Computed values

optB86b-vdW gives lorandite (TlAsS2) a volume of 26 Å³/atom. Experiment gives it a volume of 25.65 Å³/atom (diffraction).
PBEsol, at 300 K with vibrations, on the crystal relaxed again in that gives alpha-ferric oxide a volume of 10 Å³/atom. When it is measured, the volume is 10.06 Å³/atom (diffraction).
SCAN predicts that AgZr2 (space group I4/mmm, tetragonal) has a volume of 21 Å³/atom. Experimentally, it has a volume of 21.08 Å³/atom (diffraction).
RPBE predicts that Ba3Bi2TeO9 (space group P-3c1) has a volume of 18 Å³/atom. When it is measured, the volume is 16.41 Å³/atom (diffraction).